DFT results

A neutral Ir vacancy (V_Ir) in IrPt6Pd in P4/mmm (32-atom cell) was studied in SCAN, where its DOS within ~0.4 eV of EF equals 1.340 states/eV per atom.
Within r2SCAN meta-GGA, In2BiSe in Fddd is found to have a mean atomic volume of 28 A^3/atom.
Substitutional Ir on the In site (Ir_In) in chalcopyrite AIS (1 in 8) was studied in DFT-LDA (remark: doubtful: the moment doesn't fit the electron count, so bands are partly filled on this k-mesh), where its total spin magnetic moment of the cell equals 0.889 Bohr magnetons and its highest spin moment of any atom equals 0.398 Bohr magnetons.
Yb4Ni8Sn3Pb in P4/mmm was studied in HISS (remark: doubtful), where its DOS within ~0.4 eV of EF equals 0.470 states/eV per atom.
Within PBEsol+U, a (101)-oriented La2Ni2O5 surface in P42/m (8.3 Å film) is found to have a theoretical band-gap energy of 1.3 eV.
Within r2SCAN meta-GGA, Cs2ThI6 in P-3m1 is found to have a theoretical band-gap energy of 3.4 eV.
A neutral O vacancy (site 1 of 2) in Zr8NO3 in C2/m (36-atom cell, from the pure elements) was studied in MACE-MPA-0 (machine-learned potential), where its ΔEf equals 5.1 eV.
Fe substituting for Ni in SrNi2F6 in P-31m (1 in 6) was studied in r²SCAN+rVV10, where its total spin magnetic moment of the cell equals 14 Bohr magnetons and its highest spin moment of any atom equals 3.600 Bohr magnetons.
A (110) surface slab of Ca3Ga4Si2 (about 8 Å thick (on the ordered crystal's own axes), with Y for the outermost Ca) was studied in r2SCAN meta-GGA, where its DOS within ~0.2 eV of EF equals 0.306 states/eV per atom.
Within revTPSS, substitutional Au on the Pt site (Au_Pt) in Rb3PtH5 in P4/mbm (1 in 4) (remark: doubtful: it includes the strain energy of another functional's geometry) is found to have a substitution energy E_sub of 2.2 eV.
A neutral Ta vacancy (V_Ta) in TaNb4Ga3 in C2/c (32-atom cell) was studied in r2SCAN meta-GGA, where its DOS within ~0.4 eV of EF equals 0.593 states/eV per atom.
a (110)-oriented Fe2HfF8 surface in I-42m (7.0 Å film) was studied in HSE06 hybrid DFT, where its average nearest-neighbor distance equals 1.994 Å, its slab thickness between the outermost nuclei equals 7.535 Å and its minimum atomic pair distance r_min equals 1.900 Å.
Zn2ScAs2 in P-3m1 was studied in HISS, where its DOS within ~0.4 eV of EF equals 0.329 states/eV per atom.
Substitutional Pb on the Ag site (Pb_Ag) in LaAgO in P4/nmm (1 in 8) was studied in OFR2 (remark: doubtful: it includes the strain energy of another functional's geometry), where its substitution energy E_sub equals -0.4 eV.
Within DFT-LDA, KTiS2 in R3m is found to have a DOS within ~0.4 eV of EF of 0.645 states/eV per atom.
Substitutional Ga on the Mg site (Ga_Mg) in Mg2ZrO4 in I41/amd (1 in 8) was studied in r²SCAN+D3(BJ)-ATM (remark: doubtful: it includes the strain energy of another functional's geometry), where its substitution energy E_sub equals 4.8 eV.
Within HSE06 hybrid DFT, Ba2OsBiO6 in R-3 (remark: not the ground state) is found to have a cell length a of 6.024 Å and a lattice parameter c of 14.57 Å.
The (010) surface of Ag2HgSiSeTe3 in Cm (8.8 Å film) was studied in HSE06 hybrid DFT, where its E_vac − E_CBM equals 3.9 eV.
The (11-20) face of rubidium monoxide (Rb2O) in R-3m (4.2 Å film) was studied in DFT (PBEsol) (remark: doubtful: the cells may differ in a second way, such as a distortion that only some of them made, so their differences needn't come from the stated change), where its E_vac − E_CBM equals 1.4 eV.
Within HSE03, the (10-10) face of dinickel silicide (Ni2Si) in P-62m (11.1 Å film) is found to have a WF of 4.9 eV. In experiments on Ni2Si (Pnma), the work function is 4.79 eV (polycrystal).
Pb substituting for Co (12-fold site) in Co2Al5 in P63/mmc (1 in 8) was studied in HSE06 hybrid DFT, where its substitution energy E_sub equals 5.0 eV.
Within HSE12s, substitutional Si on the Pd site (Si_Pd) in B2 PdAl in Pm-3m (1 in 16) is found to have a DOS within ~0.4 eV of EF of 0.239 states/eV per atom.
Substitutional Ni on the Ag site (Ni_Ag) (8-fold site) in Mg5Ag4Cu in P4/mmm (1 in 16) was studied in r²SCAN+rVV10 (remark: doubtful: it includes the strain energy of another functional's geometry), where its substitution energy E_sub equals 0.5 eV.
Within rVV10, a sheet of MnSn2O2Cl2 in C2/m (2 layers) (remark: not the ground state) is found to have a highest spin moment of any atom of 4.147 Bohr magnetons.
The (100) surface of HfMoGe in Pnma (3.5 Å film) was studied in HSE12s, where its WF equals 3.5 eV.
Substitutional O on the F site (O_F) in rutile magnesium fluoride (3.12% O) was studied in r2SCAN meta-GGA, where its theoretical highest occupied to lowest unoccupied eigenvalue gap equals 2.649 eV.
a (010)-oriented Rb4Hg2O surface in C2/m (10.6 Å film) was studied in HSE06 hybrid DFT, where its theoretical band-gap energy equals 0.0 eV.
Bi substituting for Ag in orthorhombic AgCNS in Pnnm (1 in 8) was studied in HISS (remark: doubtful: the cell isn't fully relaxed), where its theoretical largest spacing between adjacent energy levels near the Fermi level equals 2.330 eV and its theoretical highest occupied to lowest unoccupied eigenvalue gap equals 2.330 eV. Measurements on AgCNS (C2/c) find a band gap of 3.4 eV (powder, nanostructure, diffuse reflectance).
CsRbLiSb in P21/m was studied in r2SCAN meta-GGA, where its median energy of optical excitations equals 3.214 eV and its ΔE_mix vs. Cmcm Cs2LiSb and Cmcm Rb2LiSb equals -1.789 meV/atom.
Nb4CoIr3Pb4 in P-43m was studied in r2SCAN meta-GGA, where its formation energy per atom equals -0.2 eV/atom.
a (110)-oriented Fe3Al5 surface in P4/mmm (4.1 Å film) was studied in r²SCAN+SOC, where its theoretical band-gap energy equals 0.0 eV.
AgZn2AlS4 in I-42m was studied in QSGW, where its theoretical band-gap energy equals 3.9 eV.